- cubic SrF2 (space group Fm-3m): GW (G0W0@PBE) calculated direct band gap 10.05 eV
- TaO2F (space group P42/mmc), +1.5% biaxial strain in the (001) plane: DFT-PBE calculated direct band gap 2.443 eV; vs experimental value: unstrained TaO2F (perovskite-type with empty A site, Pm-3m): band gap = 4.1 eV (powder, diffuse reflectance)
- rhombohedral TiBaO3: hybrid DFT (HSE06) calculated direct band gap 4.014 eV; vs experimental value: TiBaO3 (tetragonal, P4mm): smallest direct gap = 3.05 eV (single crystal, 298 K, from k^2 extrapolation, optical absorption edge)
- NaRbH4N2 (space group Pm), at 3 GPa: HSE06@PBE calculated direct band gap 3.233 eV
- CdPb2As2 (space group Cmc2_1), +3% shear strain between [100] and [001]: rev-vdW-DF2 calculated direct band gap 0.535 eV
- Ta3SbO10 (space group Pm): PBE0@PBE calculated direct band gap 4.696 eV
- cuprite (Cu2O), +2.25% shear strain between [001] and [110]: GLLB-SC calculated direct band gap 0.974 eV; vs experimental value: unstrained Cu2O (cuprite, Pn-3m): band gap = 2.17 eV
- GeSi2 (space group P-3m1): hybrid DFT (HSE06) calculated direct band gap 1.753 eV
- Hf2PbSrS6 (space group Amm2): HSE06@PBE calculated direct band gap 1.932 eV
- soluble anhydrite (CaSO4) (space group P6_222): DFT-PBEsol calculated direct band gap 5.905 eV
- Ru4GeSi3 (space group P21): AM05 calculated direct band gap 0.246 eV
- half-Heusler BiNiLu (space group F-43m): hybrid DFT (HSE06) calculated direct band gap 0.910 eV
- HfCl4 (space group P2/c), +0.5% uniaxial strain along [001]: HSE06@PBE calculated direct band gap 5.405 eV
- AlGaCu2O4 (space group P-3m1): GW (G0W0@PBE) calculated direct band gap 3.040 eV
- Ga2InAl5Sb2As6 (space group Pm), -2% uniaxial strain along [010]: HSEsol calculated direct band gap 1.298 eV
- Ge2ZrSiO6 (space group Amm2): HSE06@PBE calculated direct band gap 4.307 eV